## ordered In0.5Ga0.5S [No. 187]
MACE-MPA-0+D3(BJ) (machine-learned potential) results
atomic volume: 24.3 Å³ per atom

## hexagonal-diamond Ge
GFN1-xTB (tight binding) results
atomic volume: 24.3 Å³ per atom
experiment: Ge (Fd-3m): volume 22.64 Å³/atom (298 K, diffraction)

## ordered PtGe0.5Si0.5 [No. 11]
PBE results
atomic volume: 16.2 Å³ per atom

## VP2O7 [No. 4], (100) plane strained biaxially by +1.2%
PBE results
atomic volume: 13.4 Å³ per atom
experiment: unstrained VP2O7 (P21): volume 12.38 Å³/atom (diffraction)

## Cs3ZnBr5 [No. 140], (001) plane strained biaxially by -1.5%
PET-OMAD-S (machine-learned potential) results
atomic volume: 37.2 Å³ per atom

## AgGaSSe [No. 187]
r²SCAN+D4+SOC results
atomic volume: 24.4 Å³ per atom

## GaSe [P-6m2]
PET-MAD-S 1.6+D3(BJ) (machine-learned potential) results
atomic volume: 24.4 Å³ per atom
experiment: volume 24.14 Å³/atom (diffraction)

## Pb5SSeTe3 [No. 107]
LDA results
atomic volume: 30.5 Å³ per atom

## NaLi2 [Fd-3m], at 2.5 GPa
PBE results
atomic volume: 22.7 Å³ per atom

## Co3NiSi8 [Pm-3m]
PET-OMAD-S (machine-learned potential) results
atomic volume: 12.6 Å³ per atom

## ScBi2AlO6 [No. 146]
MACE-MPA-0 (machine-learned potential) results
atomic volume: 12.9 Å³ per atom

## Pb2ZrTiO6 [No. 99]
PBEsol results
atomic volume: 13.4 Å³ per atom

## Ti2InC MAX phase, pressurized to 6 GPa
CHGNet 0.3.0 (machine-learned potential) results
atomic volume: 14.6 Å³ per atom

## ordered W0.2Mo0.8C [No. 38]
MACE-MPA-0 (machine-learned potential) results
atomic volume: 10.3 Å³ per atom

## ordered TiGa0.5Al0.5 [No. 123], (001) plane strained biaxially by +1.5%
r²SCAN results
atomic volume: 16.0 Å³ per atom

## ScInGaN3 [No. 44], (001) plane strained biaxially by -1.2%
PBEsol results
atomic volume: 13.5 Å³ per atom